Simulation summary

At the HSE03 level, the tantalum phosphide TaP (P-6m2, no. 187) shows a calculated electronic band gap of 0.00 eV. In experiments on TaP (I41md), the band gap is 0 eV (metallic, no gap).

At the r²SCAN level, VPbGe2O7 (Ama2, no. 40) shows a largest local spin magnetic moment μ_spin of 1.050 μB.

At the PBE+D4 level, Al2CS (R3m, no. 160) (remark: doubtful: it includes the strain energy of another functional's geometry) shows a formation energy per atom of -0.55 eV atom⁻¹.

At the LDA level, In2Sb2SeTe5 (Cm, no. 8) (remark: doubtful) shows an electronic density of states near the Fermi level (within about 0.2 eV) of 0.242 states/eV per atom.

According to HSE06, an ultrathin sheet of zirconium tin platinum selenide Zr2SnPtSe8 has an E_vac − E_CBM of 4.94 eV.

At the HSE06@PBE level, CsCl-type CsAu (Pm-3m) (at 2 GPa) shows a calculated electronic band gap of 0.96 eV. Experimentally, CsAu (CsCl type, Pm-3m) at ambient pressure has an optical gap of 2.6 eV (298 K).

According to rVV10, the cadmium tin oxide CdSnO2 (P4/nmm, no. 129) (at 1 GPa) has a cell parameter a of 4.077 Å, a c lattice constant of 7.976 Å, a theoretical density of 6.592 g/cm³, a nearest-neighbor distance averaged over all atoms of 2.250 Å, a shortest O–X distance (X in the first shell) of 2.231 Å and a longest O–X distance (X = first-shell neighbor) of 2.308 Å.

At the PBEsol level, the Nb-Al compound NbAl5 (P6322, no. 182) shows a formation energy per atom of -0.21 eV atom⁻¹.